K2Se in Fm-3m (at the lattice parameters of K2Te) was studied in HSE06@PBE, where its calculated direct band gap equals 2.525 eV.

Within PET-OMat-S (machine-learned potential), WGeSi in I4mm (under biaxial strain of -3% in the (001) plane) is found to have a volume of 14 A^3/atom.

Ta3Nb2Ru5 in P4/mmm (-3% biaxial strain in the (110) plane) was studied in DFT (LDA), where its electronic DOS in a window of about ±0.2 eV centered on the Fermi energy equals 1.025 states/eV per atom.

Within PBE+D3(BJ), AgAsS2 in R-3m is found to have a volume of 18 A^3/atom. When AgAsS2 (R-3) is measured, the volume is 21.44 Å³/atom (diffraction).

MgZnO2 in R-3m (+2% biaxial strain in the (0001) plane, other dimensions held) was studied in DFT-PBEsol, where its ⟨dNN⟩ equals 2.142 Å, its d_min(Mg–first shell) equals 2.135 Å and its longest Mg–neighbour distance in the first coordination sphere equals 2.135 Å.

HfTiZr2O8 in I-42m (-0.75% [001] uniaxial strain) was studied in DFT-r2SCAN, where its average electron effective mass equals 2.92 m₀.

GeSi2 in P-3m1 (under biaxial strain of +2% in the (0001) plane) was studied in GFN1-xTB (tight binding), where its volume equals 23 A^3/atom.

WAl5 in P6_322 (+0.8% [0001] uniaxial strain) was studied in EAM (force field), where its volume equals 17 A^3/atom.